Crystal & Symmetry & System & Functional & Remark & Result & experimental value \\
\hline
tetragonal Tl2Ba2CuO6 & - & (100) in-plane biaxial strain of +0.75% & MACE-MPA-0 (machine-learned potential) & - & energy relative to the unstrained cell 0.745 meV/atom; mean in-plane stress, positive in tension 0.946 GPa & - \\
Sn4GeSi3 & Pmm2 & (010) in-plane biaxial strain of +2.4%, no out-of-plane cell relaxation & PBEsol & - & energy relative to the unstrained cell 12.85 meV/atom; mean in-plane stress, positive in tension 2.984 GPa & - \\
Au2InSnSb2 & R3m & ε_[0001] = -1.5%, uniaxial & PBE & - & volume 26.2 Å³/atom & - \\
InVC2 & P3m1 & +2% uniaxial strain along [0001] & PBE & - & energy relative to the unstrained cell 2.801 meV/atom; uniaxial stress, positive in tension 3.006 GPa & - \\
Al8Te2Se3S3 & P3m1 & - & PBE+D3(BJ) & - & density 3.386 g/cm³; mean distance to the nearest neighbour 2.455 Å; lattice constant a 3.748 Å; lattice constant c 32.41 Å; mean distance from the Al site to its 4 nearest neighbours 2.485 Å & - \\
MoReS4 & P-6m2 & - & LDA & - & volume 16.5 Å³/atom & - \\
SiPS3 & Pc & - & r2SCAN+rVV10 & - & mean distance from the Si site to its first shell of neighbours 2.468 Å & - \\
GaAlN2 & P3m1 & P3m1 chemical order, 33% hetero-pairs & PBEsol & - & formation energy -1.07 eV/atom & - \\
PtNiSi & F-43m & - & PBEsol & - & lattice constant a 5.554 Å; density 10.93 g/cm³; mean distance to the nearest neighbour 2.405 Å & - \\
tetragonal KNbO3 & - & ε_[110] = -2.25%, uniaxial & r2SCAN+D3(BJ)-ATM & without LO-TO splitting & highest zone-center phonon frequency 633 cm-1 & unstrained KNbO3 (orthorhombic perovskite, Amm2): highest zone-centre phonon = 602 cm⁻¹ (ceramic, 300 K, Raman scattering) \\
Sc3GaSi & Pm-3m & - & rev-vdW-DF2 & - & longitudinal speed of sound in a polycrystal 5.893 km/s; transverse speed of sound in a polycrystal 3.475 km/s; elastic Debye temperature 396.6 K & - \\
4H hexagonal Ag & - & - & r²SCAN & doubtful: it includes the strain energy of another functional's geometry & energy relative to the bcc structure -27.26 meV/atom & - \\
NiAs2 & Pa-3 & fixed PtAs2 cell & PET-OMat-S (machine-learned potential) & without LO-TO splitting & highest zone-center phonon frequency 212 cm-1 & - \\
GeSiO4 & C2221 & - & r²SCAN & without LO-TO splitting & highest zone-center phonon frequency 1120 cm-1 & - \\
Hf2SiN4 & Fd-3m & - & HSEsol & - & calculated band gap 0.00 eV & - \\
Co2Ag3Cu11 & P3m1 & ε_[0001] = -0.8%, uniaxial & LDA & - & mean transverse strain 0.220 % & - \\
Mg4VN4 & P-43m & - & PET-OMat-S (machine-learned potential) & - & shear modulus (Hill average) 75.59 GPa; Young's modulus (Hill average) 189.0 GPa; elastic constant C11 238.6 GPa; elastic constant C12 70.01 GPa; elastic constant C44 70.28 GPa; Poisson's ratio (Hill average) 0.250 & - \\
Li2MnF4 & Cmmm & (001) in-plane biaxial strain of +2% & MACE-MPA-0 (machine-learned potential) & - & energy relative to the unstrained cell 3.063 meV/atom; mean in-plane stress, positive in tension 2.003 GPa & - \\
La2Fe4Si3Sb & P4mm & - & PBE & - & lattice constant a 4.101 Å; lattice constant c 10.30 Å & - \\
Zn2HfSnO6 & R3 & +1.6% biaxial strain in the (11-20) plane & PBEsol & - & energy relative to the unstrained cell 4.813 meV/atom; mean in-plane stress, positive in tension 4.388 GPa & - \\
WMo3S4Se4 & Cm & - & PBE+D3(BJ) & - & volume 18.6 Å³/atom & - \\
HfZrTiN3 & P3m1 & - & PBEsol & - & lattice constant a 3.136 Å; lattice constant c 7.640 Å; density 9.176 g/cm³; mean distance to the nearest neighbour 2.190 Å & - \\
K3TaNb2O9 & Cm & (100) in-plane biaxial strain of +2%, no out-of-plane cell relaxation & HSE06@PBE & - & calculated band gap 4.03 eV & - \\
InGaAsSb & R3m & (0001) in-plane biaxial strain of -1% & PET-OMat-S (machine-learned potential) & - & energy relative to the unstrained cell 1.457 meV/atom; mean in-plane stress, positive in tension -0.819 GPa & - \\